crystal; symmetry; case; method; result; lab value
LaMnGe; P4/nmm; -; BEEF-vdW; "density of states within about 0.2 eV of the Fermi level 0.862 states/eV per atom; spin polarisation near the Fermi level -66.59 %; largest spin moment on one atom 2.204 μB"; ordered moment 2.41 μB (for Mn, 280 K, neutron powder diffraction)
CuCaTe2; P4/mmm; at the lattice parameters of CaAgTe2; PBEsol; "density of states within about 0.2 eV of the Fermi level 0.603 states/eV per atom; mean Fermi velocity 4.408 10⁵ m/s"; -
FePt4Zn; P4/mmm; -; AM05; "density of states within about 0.2 eV of the Fermi level 0.595 states/eV per atom; spin polarisation near the Fermi level -18.67 %; largest spin moment on one atom 2.920 μB"; -
Au2Ni; Cmmm; -; LDA; density of states within about 0.2 eV of the Fermi level 1.099 states/eV per atom; -
In2GaB2P4N; Imm2; -; PBEsol; density of states within about 0.2 eV of the Fermi level 0.089 states/eV per atom; -
LiZrPdIn; P4/nmm; on the lattice of LiZrNiIn; HSE06; density of states within about 0.2 eV of the Fermi level 0.376 states/eV per atom; -
AgCu4Ir; P3m1; -; r2SCAN; density of states within about 0.2 eV of the Fermi level 0.510 states/eV per atom; -
Mo2VTiO6; R3; -; mBEEF; density of states within about 0.2 eV of the Fermi level 0.526 states/eV per atom; -